First-principles data

r²SCAN+rVV10 predicts that WCl6 (space group Im-3m) (-0.5% biaxial strain in the (001) plane) has a computed minimum direct band gap of 2.288 eV. PBE0@PBE gives HgBe3S3Se (space group P3m1, #156) a computed minimum direct band gap of 1.722 eV. HSE06@PBE predicts that Hf2ZrSe6 (hafnium zirconium selenide) (space group P-3m1, #164) ((0001) in-plane biaxial strain of -0.8%) has a computed minimum direct band gap of 2.022 eV. WC gives YLuTa2O8 (yttrium lutetium tantalum oxide) (space group P2, #3) a computed minimum direct band gap of 4.387 eV. HSE06@PBE predicts that ordered Sn0.2Ge0.4Si0.4 (space group Cm, #8) ((001) in-plane biaxial strain of +0.5%) has a computed minimum direct band gap of 1.078 eV. DFT (PBEsol) gives In2Al2S3Se (space group Pm) (+1.5% biaxial strain in the (010) plane) a computed minimum direct band gap of 1.851 eV. hybrid DFT (HSE06) predicts that PbSrTi2O6 (lead strontium titanium oxide) (space group P4/mmm, #123) has a computed minimum direct band gap of 3.263 eV. DFT (r2SCAN) gives Pb3SSeTe (space group P3m1) a computed minimum direct band gap of 0.840 eV. B3LYP predicts that Na2La2Zr3O10 (sodium lanthanum zirconium oxide) (space group I4/mmm, #139) has a computed minimum direct band gap of 5.376 eV. HSE06@PBE predicts that NaBiO2 (space group C2/m) has a computed minimum direct band gap of 2.589 eV. PBE0 gives HfSSe (space group P3m1, #156) ((0001) in-plane biaxial strain of +3%) a computed minimum direct band gap of 2.953 eV. GW (G0W0@PBE) predicts that calcium titanium trioxide (space group Pm-3m, #221) (fixed SrTiO3 cell) has a computed minimum direct band gap of 3.774 eV. In the lab, unstrained CaTiO3 (orthorhombic perovskite, Pnma) shows a smallest direct gap of 3.5 eV (Gamma-Gamma, approximate). DFT-LDA gives a two-dimensional (2D) nanosheet of antimony monophosphide (+1.5% equibiaxial in-plane strain) a computed minimum direct band gap of 0.465 eV. HSEsol predicts that ordered In0.5Al0.5N (space group P4/mmm, #123) has a computed minimum direct band gap of 3.576 eV. In experiments on In0.5Al0.5N (alloy, wurtzite, P63mc), the optical gap is 2.56 eV (film, sputtered on sapphire, degenerate n-type 10^20-10^21 cm-3, Burstein-Moss shifted). DFT (PBE) gives ordered CsSnCl1.5Br1.5 (space group P-4m2, #115) a computed minimum direct band gap of 0.765 eV. As measured, CsSnCl1.5Br1.5 (alloy, Pm-3m) has a band gap of 2.26 eV (diffuse reflectance). hybrid DFT (HSE06) gives actinium mononitride (space group P6_3mc, #186) a computed minimum direct band gap of 1.607 eV. hybrid DFT (HSE06) gives HfZr2TiO8 (space group Amm2) a computed minimum direct band gap of 4.467 eV. DFT (PBEsol) predicts that ordered LiTa0.5Nb0.5O3 (space group P4mm, #99) has a computed minimum direct band gap of 2.629 eV. DFT-LDA gives beta-gallium monoselenide a computed minimum direct band gap of 0.818 eV. As measured, it has a smallest direct gap of 1.97 eV (powder, diffuse reflectance). WC gives ordered Cd0.2Hg0.2Zn0.6S (space group R3m, #160) a computed minimum direct band gap of 0.820 eV. hybrid DFT (HSE06) gives SrCaPI (space group Pmm2) (at 3 GPa) a computed minimum direct band gap of 1.933 eV. DFT (PBEsol) predicts that ScGe2TaO6 (space group Fm-3m, #225) has a computed minimum direct band gap of 1.739 eV. HSE06@PBE gives HfSiC2 (space group P6_3mc, #186) ((0001) in-plane biaxial strain of -0.8%) a computed minimum direct band gap of 1.866 eV. r²SCAN+rVV10 gives alpha-HgI2 (space group P42/nmc) (+1.2% biaxial strain in the (001) plane) a computed minimum direct band gap of 1.333 eV. Measurements on unstrained HgI2 (tetragonal (red), P42/nmc) find a band gap of 2.1 eV (single crystal). HSE06@PBE predicts that ordered MgSe0.75Te0.25 (space group P3m1, #156) (uniaxially strained by +0.8% along [1-100]) has a computed minimum direct band gap of 2.443 eV. DFT (r2SCAN) gives pre-perovskite lead(II) titanate (space group I4/m, #87) (+3.6% biaxial strain parallel to (001), zero out-of-plane strain) a computed minimum direct band gap of 2.740 eV. HSE06@PBE gives sodium monoxide (space group Fm-3m, #225) ((110) in-plane biaxial strain of +0.8%) a computed minimum direct band gap of 3.446 eV. HSEsol gives LiNa2CuTe2 (lithium sodium copper telluride) (space group P-6m2, #187) a computed minimum direct band gap of 1.816 eV. LAK gives La2LuAl3O9 (lanthanum lutetium aluminum oxide) (space group Cmmm, #65) (at 6 GPa) a computed minimum direct band gap of 4.352 eV. GW (G0W0@PBE) predicts that KMgP (potassium magnesium phosphide) (space group P4/nmm, #129) ((110) in-plane biaxial strain of -1.5%) has a computed minimum direct band gap of 2.913 eV. r²SCAN+rVV10 predicts that SrSnBr4 (strontium tin bromide) (space group P4/nmm, #129) (at 2 GPa) has a computed minimum direct band gap of 3.017 eV. DFT (PBE) predicts that AlInPAs (space group R3m) (-0.8% biaxial strain in the (11-20) plane) has a computed minimum direct band gap of 1.075 eV.